Calculated properties

BiSbSeTe₂, ultrathin sheet, +3% uniaxial strain along a shortest lattice vector | HSE06@PBE | computed band gap 1.02 eV
TiO₂(B) | PBEsol | elastic Debye temperature 608.7 K [lab value: TiO2 (phase not stated): Debye temperature = 760 K (limit as T approaches 0 K)]
tetragonal ordered Cd₀.₅Zn₀.₅Te (space group I4̄2d, #122) | r2SCAN | shear modulus (Hill average) 19.36 GPa | Young's modulus (Hill average) 50.82 GPa | elastic constant C11 62.10 GPa | elastic constant C12 37.24 GPa | elastic constant C13 36.93 GPa
rhombohedral WS₂, -3.6% biaxial strain in the (0001) plane | GFN1-xTB (tight binding) (remark: doubtful) | hole mass (harmonic mean over directions) 0.801 m_e [lab value: WS2 (single layer, P63/mmc): hole mass = 0.39 m_e (monolayer, film, 300 K, parabolic fit of ARPES bands)]
Al4SbAs3 (space group P-43m), +0.75% biaxial strain in the (001) plane | PBEsol | density 3.834 g/cm³ | mean distance to the nearest neighbour 2.505 Å | shortest distance from As to its first shell of neighbours 2.490 Å | longest distance from As to its first shell of neighbours 2.491 Å | strain normal to the (001) plane -0.778 %
trigonal CdHg₃Zn₂O₆ (cadmium mercury zinc oxide) (space group P3m1, #156) | SevenNet-l3i5 (machine-learned potential) | formation energy -0.68 eV per atom
monoclinic TiNbAl₆ intermetallic (space group C2/m, #12), +2% biaxial strain in the (100) plane | LDA | volume 15.8 Å³ per atom
tetragonal Zr₄CSb₄ (space group I4/mmm, #139) | PBE | density of states within about 0.2 eV of the Fermi level 0.821 states/eV per atom
monoclinic Si₂GeO₆ (space group C2, #5) | PBE | formation energy -2.39 eV per atom
wurtzite InN (space group P63mc) | PBE | volume 16.1 Å³ per atom [lab value: volume = 15.39 Å³/atom (diffraction)]
tetragonal TaCo₂Ag intermetallic (space group P4/mmm, #123) | PET-OMat-S (machine-learned potential) (remark: without LO-TO splitting) | highest zone-center phonon frequency 248 cm⁻¹
Ti2HfCN2 (space group I4/mmm), -1.5% uniaxial strain along [001] | PBEsol | density of states within about 0.2 eV of the Fermi level 0.355 states/eV per atom | energy relative to the unstrained cell 4.544 meV/atom | uniaxial stress, positive in tension -9.776 GPa
Ti (space group Fm-3m) | PET-OMat-S (machine-learned potential) | shear modulus (Hill average) 34.30 GPa | Young's modulus (Hill average) 90.77 GPa | elastic constant C11 116.1 GPa | elastic constant C12 70.20 GPa | elastic constant C44 44.90 GPa [lab value: Ti (P63/mmc): shear modulus = 45 GPa (polycrystal, 298 K, commercial purity, grade 1, typical, torsion), Young's modulus = 110 GPa (annealed)]
tetragonal Fe₂Co₃Ni₃ intermetallic (space group P4̄m2, #115) | r2SCAN | density of states within about 0.2 eV of the Fermi level 0.592 states/eV per atom | spin polarisation near the Fermi level -58.68 % | largest spin moment on one atom 2.943 μB
orthorhombic TiNbN₂ (titanium niobium nitride) (space group Imma, #74), on the lattice of ZrNbN2 | PBEsol | density of states within about 0.4 eV of the Fermi level 0.510 states/eV per atom
trigonal HfZrCrN₃ (hafnium zirconium chromium nitride) (space group P3m1, #156), +1.5% uniaxial strain along [1-100] | HSE06 | largest spin moment on one atom 2.463 μB
CdMnCl₄ (cadmium manganese chloride), ultrathin sheet, +3.6% biaxial strain in its plane | PW91 | net magnetic moment 0.83 μB per atom
LaFePtGe2 (space group I-4m2), on the lattice of LaFePtSi2 | PBE | density of states within about 0.2 eV of the Fermi level 0.586 states/eV per atom
rhombohedral PbCdSe₂ (lead cadmium selenide) (space group R3̄m, #166) | PBE | bulk modulus 53 GPa
tetragonal Sr₂TiNbO₆ (strontium titanium niobium oxide) (space group P4/mmm, #123), +1.5% biaxial strain in the (001) plane | PBE | density of states within about 0.2 eV of the Fermi level 0.214 states/eV per atom | energy relative to the unstrained cell 6.020 meV/atom | mean in-plane stress, positive in tension 5.160 GPa
triclinic NiSb₂F₁₂ (space group P1̄, #2) | rev-vdW-DF2 | largest spin moment on one atom 1.696 μB
monoclinic NbW₃S₅Se₃ (space group Pm, #6), +0.75% biaxial strain in the (001) plane | GFN1-xTB (tight binding) | density of states within about 0.4 eV of the Fermi level 0.365 states/eV per atom
tetragonal Mn₂FePt₉ intermetallic (space group P4/mmm, #123) | WC (remark: doubtful: it includes the strain energy of another functional's geometry) | formation energy -0.30 eV per atom
antiperovskite Cr₃GaN (space group Pm3̄m, #221), +3% uniaxial strain along [111] | LDA | volume 10.6 Å³ per atom